First-principles data

| formula | symmetry | case | measured | method | result |
|---|---|---|---|---|---|
| Be4Te3Se | P-4m2 | Bi on Se's site | - | r2SCAN, against HSE06's band edges | acceptor CTL w.r.t. VBM 1.27 eV; deepest defect level measured from the nearest band edge 1.27 eV |
| HfAsTe | Immm | - | - | r2SCAN meta-GGA | heat of formation -0.90 eV atom⁻¹ |
| L21 Co2MnGe(331) | - | - | - | r2SCAN meta-GGA | work function φ 4.28 eV |
| Th2C3 | I-43d | - | - | r2SCAN meta-GGA | heat of formation -0.38 eV atom⁻¹ |
| HgZn4Te5 | R3m, No. 160 | - | - | an optimally tuned hybrid (PBE-based) | tuned SR EXX fraction 30.0 %; ⟨r²⟩ − ⟨r⟩² of the Wannier function used for tuning 5.11 Å² |
| CaPd4Sn2 | P42/mnm | (310) surface | - | r2SCAN meta-GGA | surface formation energy 1.00 J m⁻² |
| Ta5GaSn2(101) | I4/mcm, No. 140 | - | - | r2SCAN meta-GGA | surface formation energy 1.83 J m⁻² |
| orthorhombic SrSnO3 | Pnma, No. 62 | - | - | DD-r2SCANH with spin-orbit coupling | offset of the lowest direct gap above the band gap computed with DD-r²SCANH 0.05 eV |
| silver subfluoride (Ag2F) | P-3m1, No. 164 | (01-12) face | - | r2SCAN+rVV10 | work function φ 4.97 eV |
| KCuHf2Se5 | Cmcm, No. 63 | - | - | r2SCAN meta-GGA | heat of formation -1.40 eV atom⁻¹ |
| Hf4FeN2 | Cmcm | neutral N vacancy | - | r2SCAN meta-GGA | change in total cell magnetization due to one vacancy 0.07 μB |
| Cu2HgSnSeS3 | Cm | - | - | r2SCAN meta-GGA | heat of formation -0.37 eV atom⁻¹ |
| InAs | - | N at an interstitial site | - | r2SCAN+rVV10, against HSE06's band edges | donor ionization energy ΔE_D from the conduction band edge 0.28 eV; deepest defect level measured from the nearest band edge 0.14 eV |
| Na3InS3 | C2/c, No. 15 | - | - | r2SCAN meta-GGA | shear modulus G 12 GPa; Young modulus 31 GPa |
| rhombohedral B4C | R-3m, No. 166 | - | band gap 2.0 eV (icosahedral) | HSE06 hybrid DFT | calculated electronic band gap 2.53 eV |
| Y4AgS2 | I4/mmm, No. 139 | - | - | r2SCAN meta-GGA | heat of formation -1.35 eV atom⁻¹ |
| UZr3N4 | P2/c, No. 13 | temperature: 1600 | - | PET-OMat, by classical dynamics | mean CLTE, 300 K to 1600 K (MD, universal potential) 9.5 ppm/K |
| GdIr3B2 | P6/mmm, No. 191 | - | - | r2SCAN meta-GGA | heat of formation -0.74 eV atom⁻¹ |
| CdBeSe2 | I-42d, No. 122 | - | - | HSE06 hybrid DFT | calculated electronic band gap 2.81 eV |
| GaCrO3 | C2/c | - | - | r2SCAN+U | cell volume per atom 10.5 Å³ per atom |
| YSi3 | I4/mmm, No. 139 | He at an interstitial site | - | r2SCAN meta-GGA | He binding energy (one added atom) -2.29 eV; V(host + one He atom) − V(host) 11.3 Å^3; total magnetic moment of the cell with one extra He atom relative to the pristine cell 0.00 μB |
| In4Sn3O12 | P-1, No. 2 | - | In4Sn3O12 (phase not stated): optical gap 3.5 eV (film, 1e+21 carriers per cm³, 298 K, rough value, sputtered at room temperature, degenerate n-type, optical transmission) | G0W0@r2SCAN | calculated G0W0 band gap 3.14 eV |
| Mg4Nb2O9 | P-3c1, No. 165 | - | volume 10.79 Å³/atom (diffraction) | r2SCAN, at 300 K with vibrations | V(300 K) from r2SCAN with phonon contributions 10.90 Å³ per atom |
| Y3ScO6 | R-3, No. 148 | - | - | HSE06 hybrid DFT | net magnetic moment μ 0.00 μB/atom |